As measured, Ge (Fd-3m) has a volume of 22.63 Å³/atom (diffraction). diamond-cubic Ge (space group No. 227) was studied in rSCAN, where its mean atomic volume equals 23.0 Å^3/atom.